Simulation summary

* Ag₅CaP (P4/nmm): phonons alone in r²SCAN, at 300 K electron MFP at 300 K from r²SCAN 32.5 nm
* PdNa₂F₄ (P2₁/c): r²SCAN+rVV10 mean atomic volume 13 Å3/atom
* ZrRb₂Br₂Cl₄ (I4/m): r²SCAN+rVV10 static relative permittivity 6
* GaB₂N₂ (P3̄m1): r²SCAN+rVV10 ρ 3.69 g/cc, cohesive energy per atom 6.07 eV/atom, density of states at the Fermi level 0.079 per eV per atom
* cesium lithium molybdate (Cm): r²SCAN+rVV10 (remark: without LO-TO splitting) highest optical phonon frequency at Γ 945 cm^-1; vs lab value: CsLiMoO4 (F-43m): highest zone-centre phonon = 925 cm⁻¹ (single crystal, stimulated Raman scattering)
* RbLi2FeF6 (R-3): r²SCAN+U ρ 3.31 g/cc
* TlRb₃Cl₄ (Im3̄m): r²SCAN+rVV10 formation energy from the elements -2.0 eV/atom
* CuSrP (P6₃/mmc): DFT-r2SCAN formation energy from the elements -1.0 eV/atom